Benchmark for Sr2Cu(OH)6 (P21/c)

Volume. Calculations give 9.48 Å³/atom with DFT (r2SCAN), 9.29 Å³/atom with r2SCAN+rVV10 and 9.48 Å³/atom with r2SCAN+U. Measurements give 9.61 Å³/atom (296 K, diffraction).